DFT results

Calculations on Ta2ZrS2Se4 in P3m1 with MS0 (remark: doubtful: it includes the strain energy of another functional's geometry) yield a ΔE_f of -0.99 eV/atom. Calculations on CoCuAgAl3 in I4/mmm with GGA-PBEsol yield an elastic stiffness constant C33 of 154.2 GPa, an elastic stiffness constant C44 of 84.17 GPa, a Poisson's ratio (Voigt–Reuss–Hill average) of 0.332, an isotropic aggregate V_P of 5.685 km s⁻¹, a transverse elastic wave velocity in the polycrystal of 2.852 km s⁻¹ and a θ_D from elastic constants of 402.0 K. With MACE-MPA-0 (machine-learned potential), we obtain for Ti2Cr in I4/mmm a shear modulus (VRH average) of 35.75 GPa, a Hill-averaged Young's modulus of 95.92 GPa, an elastic stiffness constant C11 of 177.7 GPa, an elastic stiffness constant C12 of 62.70 GPa, an elastic stiffness constant C13 of 61.44 GPa and an elastic stiffness constant C33 of 180.9 GPa. Calculations on Ga2Al4AsP5 in P3m1 with PET-OMAD-S (machine-learned potential) yield a frequency of the lowest Γ-point optical mode (negative values denote imaginary frequencies) of 47.38 cm⁻¹. With GGA-PBEsol, we obtain for Au2CuSn4 in R-3m (keeping the Au2AgSn4 lattice) a bulk modulus B of 63 GPa. With r²SCAN+D3(BJ)-ATM, we obtain for BaSrZrTaO6 in P4/nmm a ΔE_f of -3.40 eV/atom. With EAM (force field), we obtain for Ti2FePd9 in P4/mmm a volume per atom of 15.1 Å3/atom. With LDA, we obtain for CrIr4 in I4/m (keeping the CrCo4 lattice) a near-Fermi-level density of states (DOS, window half-width ≈ 0.2 eV) of 0.632 states/eV per atom. With GGA-PBEsol, we obtain for CsVAs2O7 in C2 (under biaxial strain of +4.5% in the (010) plane) a volume per atom of 20.0 Å3/atom. Calculations on GeIBr2 in C2/m (under 1 GPa pressure) with PET-OMAD-S+D3(BJ) (machine-learned potential) yield a volume per atom of 31.5 Å3/atom. With SevenNet-l3i5 (machine-learned potential), we obtain for YCuS2 in Pnma a ΔE_f of -1.38 eV/atom. Calculations on Fe4CoPdMn2 in I4/mmm with r²SCAN yield a near-Fermi-level density of states (DOS, window half-width ≈ 0.2 eV) of 0.547 states/eV per atom, a spin polarization near E_F of -15.68 % and a highest spin magnetic moment among all atomic sites of 3.032 μB. With PET-OMat-S (machine-learned potential), we obtain for WMo2Ni2 in I4mm a ΔE_f of 0.02 eV/atom. Calculations on WHf3S4Se4 in Cc with EV93 yield a near-Fermi-level density of states (DOS, window half-width ≈ 0.4 eV) of 0.446 states/eV per atom. Calculations on NaAgMnH6 in F-43m with MACE-MPA-0 (machine-learned potential) yield a frequency of the lowest Γ-point optical mode (negative values denote imaginary frequencies) of -563.6 cm⁻¹. With HISS, we obtain for CH6BF4N3 in R3m (under 3 GPa pressure) a calculated direct gap E_g,dir of 8.264 eV and a directional harmonic mean hole mass ⟨1/m_h*⟩⁻¹ of 2.951 mₑ. As measured, CH6BF4N3 (R3m) at ambient pressure has an optical gap of 6.42 eV (UV transmission cut-off edge).